Simulation summary

Compound; Symmetry; Case; experiment; Functional; Result
Ta2W3N5; Cm; -1.5% biaxial strain parallel to (010); -; r2SCAN; "DOS within ~0.2 eV of EF 0.417 states/eV per atom; total energy per atom referenced to zero strain 12.49 meV/atom; mean in-plane stress σ∥ (positive = tensile) -12.69 GPa"
2H-tungsten diselenide; -; -; volume 20.26 Å³/atom (diffraction); rVV10; mean atomic volume 21.5 A^3/atom
Ni4CdGe; P-6m2; -; -; LAK; theoretical energy gap 0.00 eV
ordered Ge0.75Si0.25O2; C2; uniaxially strained by +3% along [100], zero transverse strain; -; PBE; "total energy per atom referenced to zero strain 1.596 meV/atom; uniaxial normal stress (compression negative) 1.338 GPa"